When Ga3In2Sc3 in P-6m2 (-1% uniaxial deformation along [0001]) is calculated with LDA, the V/N is 19.7 A^3/atom.
We ran EAM (force field) on Fe2Ni6Pd3Pt in Pmm2 and found that its V/N is 12.4 A^3/atom.
When AlCu2GaTe4 in I-4 is calculated with PBE, the V/N is 28.9 A^3/atom.
When Ta2O5 in C2/m (-1.6% uniaxial strain along [010]) is calculated with PBEsol, the V/N is 18.2 A^3/atom. When unstrained Ta2O5 (Pmmm) is measured, the volume is 12.73 Å³/atom (diffraction).
When TaMoN2 in P3m1 is calculated with r2SCAN, the V/N is 10.4 A^3/atom.
We ran vdW-DF-cx on BrNbSb in P3m1 and found that its V/N is 23.8 A^3/atom.
We ran r2SCAN on Si in Pm-3m and found that its V/N is 16.0 A^3/atom. In the lab, Si (Fd-3m) shows a volume of 20.02 Å³/atom (300 K, diffraction).
When Cl4MnNa2 in Pbam (ferromagnetic configuration) is calculated with PBE, the V/N is 23.1 A^3/atom. When Cl4MnNa2 (Pbam) is measured, the volume is 22.66 Å³/atom (diffraction).
We ran PBE+D3(BJ) on MoS5Se3W3 in Cm and found that its V/N is 18.3 A^3/atom.
We ran PBEsol on AgAl3 in I4/mmm and found that its V/N is 16.4 A^3/atom.
We ran PET-MAD-S 1.6 (machine-learned potential) on PbTiO4 in Cmmm and found that its V/N is 12.2 A^3/atom.
We ran PBE on O6Pt3Te in R3 and found that its V/N is 13.6 A^3/atom.
We ran rev-vdW-DF2 on CSn in P6_3/mmc and found that its V/N is 20.7 A^3/atom.
When IKPtS6 in P312 is calculated with PBEsol, the V/N is 26.9 A^3/atom.
We ran SevenNet-0+D3(BJ) (machine-learned potential) on Zr2O3Te in Pmm2 and found that its V/N is 19.6 A^3/atom.
When Al6Cu2Rh in C2/m (+2% uniaxial deformation along [100]) is calculated with PBE, the V/N is 16.7 A^3/atom.